BaLi2Se2 (P-3m1), on the lattice of Li2BaS2 by DFT-PBEsol (remark: without LO-TO splitting) -> top zone-centre optical mode 419 1/cm
Ni2O4Si (Fd-3m), +1.6% biaxial strain in the (110) plane by hybrid DFT (HSE06) -> largest atomic spin magnetic moment 1.746 μ_B, strain energy per atom 5.768 meV/atom, mean in-plane stress (negative in compression) 6.118 GPa; vs experiment: unstrained Ni2O4Si (Pnma): ordered moment 2.03 μB (for Ni, 2 K, neutron powder diffraction)
3C-CSi, +0.75% shear strain between [110] and [001] by DFT-PBEsol -> theoretical Eg^dir 4.394 eV; vs experiment: unstrained CSi (3C, F-43m): smallest direct gap 6.0 eV (298 K)
CoNiCuSn2 (P3m1), -1% biaxial strain in the (11-20) plane by DFT (r2SCAN) -> volume 15 Å3/atom
chalcopyrite AgAlS2 by PBEsol+D3(BJ) -> ΔEf -0.8 eV/atom
Ge2SSe3Sn2 (R3m) by DFT (r2SCAN) -> frequency of the lowest Γ-point optical mode (negative values denote imaginary frequencies) 38.07 1/cm
Cd2Cu4GeS8Si (Pm) by HISS -> theoretical Eg^dir 2.648 eV
AlN3SiSr (P2_1) by DFT (r2SCAN) -> static dielectric constant 12
MgRhSc (P-62m) by hybrid DFT (HSE06) -> DOS within ~0.2 eV of EF 0.468 states/eV per atom
GaYZn (P6_3mc) by hybrid DFT (HSE06) -> elastic constant C33 125.8 GPa, elastic constant C44 77.36 GPa, Poisson's ratio from the Hill-averaged bulk and shear moduli 0.172, polycrystalline longitudinal elastic wave velocity vl 5.159 km/s, speed of sound (shear waves, polycrystal) 3.247 km/s, Debye temperature ΘD from the average sound velocity 390.4 K
Cu2HfY (P4/mmm) by DFT (LDA) -> volume 18 Å3/atom
Zr2Tl (I4/mmm) by DFT (LDA) -> DOS within ~0.2 eV of EF 0.937 states/eV per atom, mean magnitude of the group velocity on the Fermi surface 3.271 10⁵ m/s
Al3Si3Y2 (Pmmm), on the lattice of Y2Ga3Al3 by r2SCAN+SOC -> DOS within ~0.2 eV of EF 0.429 states/eV per atom
HgCu2SiS2Se2 (Fmm2) by DFT (r2SCAN) -> Debye temperature ΘD from the average sound velocity 263.1 K
I4K2Te (I4/mmm) by DFT (LDA) (remark: without LO-TO splitting) -> top zone-centre optical mode 143 1/cm
MnNi3Ga2 (P-3m1) by HSE12 -> net magnetic moment μ 1.2 Bohr magnetons per atom